{"compound": "HfSiO4", "space_group": "P63mc", "observed": "HfSiO4 (I41/amd): formation enthalpy = -2050 kJ/mol (powder, 298 K, drop solution calorimetry)", "method": "r²SCAN", "remark": "doubtful: two programs disagree under PBEsol", "formation energy [eV/atom]": -3.31}
{"compound": "CsBi2F7", "space_group": "Cmmm, orthorhombic", "system": "under 7.5 GPa pressure", "method": "r²SCAN", "lattice constant a [Å]": 7.028, "lattice constant b [Å]": 11.36, "lattice constant c [Å]": 4.395, "density [g/cm³]": 6.475, "mean distance to the nearest neighbour [Å]": 2.327, "shortest distance from Bi to its first shell of neighbours [Å]": 2.221}